Within r2SCAN meta-GGA, a (100) slab of monoclinic ZnGeO3 [C2/c, No. 15] is found to have a surface energy per unit area of 1.18 J m-2.

monoclinic Cs4AgAlGe2Se8 [C2, No. 5] was studied in HSE06+D3, where its mean atomic volume equals 29.8 Å³ per atom.

Within r2SCAN meta-GGA, orthorhombic Ta4W5Re3C8N4 [Imm2, No. 44] is found to have a formation enthalpy of -0.46 eV per atom.

A (110) slab of orthorhombic LiBa3LaTeO8 [Cmcm, No. 63] was studied in r2SCAN+rVV10 (remark: the crystal distorts in a learned potential), where its semilocal ionisation potential IP = E_vac − E_V equals 3.64 eV and its E_vac − E_CBM (semilocal DFT) equals 0.33 eV.

triclinic MgFe5V6O24 [P1, No. 1] was studied in r2SCAN+U (remark: the magnetic order is undecided), where its total magnetic moment per atom equals 0.11 μB/atom.

Within r2SCAN meta-GGA, orthorhombic Tc4CoIr3 [Amm2, No. 38] is found to have a formation enthalpy of -0.22 eV per atom.

tetragonal Ba2Ta7O9S [P4mm, No. 99] was studied in r2SCAN meta-GGA, where its ρ_calc equals 10.29 g/cm³, its signed distance to the hull of all other phases (positive above) equals 59 meV per atom, its E_coh equals 7.11 eV per atom and its total density of states (TDOS) at E_F equals 0.14 per eV per atom.

tetragonal Na2LiAl2(PO4)3 [I4_1/acd, No. 142] was studied in HSE06 hybrid DFT, where its computed band gap equals 7.69 eV.

LuAlTeS2 [R-3m] was studied in HSE06+D3, where its computed band gap equals 2.57 eV.

orthorhombic LiAl5As4Te2 [Pmc2_1, No. 26] was studied in r2SCAN+rVV10, where its formation enthalpy equals -0.66 eV per atom.

Within HSE06 hybrid DFT, KCuHfS3 [Cmcm] is found to have a computed E_g^dir of 1.68 eV. When KCuHfS3 (Cmcm) is measured, the optical gap is 1.7 eV (roughly, at an unstated temperature, by diffuse reflectance, on a powder).

Within r2SCAN+rVV10, monoclinic Y2Si2O7 [C2, No. 5] is found to have a ρ_calc of 4.26 g/cm³, a signed distance to the hull of all other phases (positive above) of 72 meV per atom and an E_coh of 6.96 eV per atom. When Y2Si2O7 (phase not stated) is measured, the density is 4.06 g/cm³.